Simulation summary

## Ni3CuAl2 in No. 164
DFT (PBE) results
density: 6.88 g/cm³
energy above competing phases: 13 meV/atom
cohesive energy: 4.58 eV/atom
states at Fermi level: 0.57 per eV per atom

## Sb2AsSe2 in C2/m
r²SCAN+rVV10 results
density: 5.95 g/cm³
energy above competing phases: -4 meV/atom
cohesive energy: 3.01 eV/atom

## BaNiO3 (barium nickel trioxide) in No. 62
DFT (PBE) results
net magnetic moment: 0.00 μB/atom

## Cs2Pb2S3 in No. 166
r2SCAN meta-GGA results
formation energy: -0.89 eV/atom

## Cs2TlI3 in P-3m1
DFT (PBE) results
volume: 55.0 Å³/atom

## LiLuOS in No. 129
r²SCAN+rVV10 results
formation energy: -2.68 eV/atom

## ScRuB4 in No. 65
DFT (PBE) results
density: 5.53 g/cm³
energy above competing phases: -58 meV/atom
cohesive energy: 6.60 eV/atom
states at Fermi level: 0.22 per eV per atom

## Tl2CdBr4 in No. 4
HSE06 hybrid DFT results
computed band gap: 3.84 eV

## CsBiF6 (caesium hexafluorobismuthate) in No. 225
DFT (PBE) results
density: 2.95 g/cm³
energy above competing phases: 5 meV/atom
cohesive energy: 3.50 eV/atom

## α-copper(I) gallium oxide
HSE06 hybrid DFT results
computed band gap: 2.44 eV
experiment: band gap 2.55 eV (powder, optical absorption)

## K2LiInSb2 in No. 72
r²SCAN+rVV10 results
density: 3.91 g/cm³
energy above competing phases: 18 meV/atom
cohesive energy: 2.59 eV/atom

## Cu3SbSe3 in No. 148
r²SCANh results
formation energy: -0.18 eV/atom
experiment: Cu3SbSe3 (Pnma): formation enthalpy -164 kJ/mol (powder, 298 K, EMF)

## LaPd2Ga in Pnma
r2SCAN meta-GGA results
volume: 19.9 Å³/atom

## RbMnF4 in No. 14
r2SCAN meta-GGA results
formation energy: -3.00 eV/atom

## CdMn3S4 in No. 121
r2SCAN meta-GGA results
largest atomic moment: 4.15 μB
magnetisation: 0.00 T
lead of parallel spins over the best other order: -133 meV per magnetic atom

## Ta2H (tantalum hemihydride) in No. 131
r2SCAN meta-GGA results
net magnetic moment: 0.00 μB/atom

## Ac3NS3 in No. 176
r2SCAN meta-GGA results
formation energy: -2.17 eV/atom

## MnTaWO6 in No. 102
DFT (PBE) results
largest atomic moment: 3.74 μB
magnetisation: 0.00 T
lead of parallel spins over the best other order: -15 meV per magnetic atom

## K2PtH6 (potassium hexahydridoplatinate(IV)) in No. 225
DFT (PBE) results
net magnetic moment: 0.00 μB/atom

## Sr2CrO3 in Immm
DFT (PBE) results
formation energy: -2.36 eV/atom

## Cr2V3Se6 in No. 148
HSE06 hybrid DFT results
computed least direct gap: 1.38 eV

## Ba2NdFeO5 in No. 14, temperature: 1600
PET-OMat, by heating in classical dynamics results
temperature of its mean structure's first change of symmetry in dynamics under a universal potential: 850 K

## CsPbBiBr6 in No. 11
HSE06 hybrid DFT results
computed band gap: 3.39 eV

## BaCd(N3)4 in No. 121
DD-r²SCANH with spin-orbit coupling results
excess of the least direct gap over the band gap by DD-r2SCANH: 0.00 eV

## KPt2 in No. 227
DFT (PBE) results
density: 11.89 g/cm³
cohesive energy: 4.17 eV/atom
states at Fermi level: 0.41 per eV per atom

## tavorite-type ferric hydroxysulfate
r²SCAN+U+rVV10 results
formation energy: -1.52 eV/atom

## V2B2As in No. 187
DFT (PBE) results
net magnetic moment: 0.00 μB/atom

## NaBaN in No. 189
HSE06 hybrid DFT results
computed band gap: 1.43 eV

## Y3Bi4O8Cl5 in No. 99
r²SCAN+rVV10 results
density: 6.75 g/cm³
cohesive energy: 5.02 eV/atom

## Pd3Ga in No. 140
DFT (PBE) results
volume: 15.2 Å³/atom

## Fe2CrSbO6 in P1
r²SCAN+U results
computed band gap: 1.52 eV

## ZrSiSe (zirconium silicon selenide) in No. 129
r2SCAN meta-GGA results
density: 5.84 g/cm³
energy above competing phases: -87 meV/atom
cohesive energy: 5.50 eV/atom
states at Fermi level: 0.08 per eV per atom
experiment: density 5.98 g/cm³ (tetragonal, X-ray density)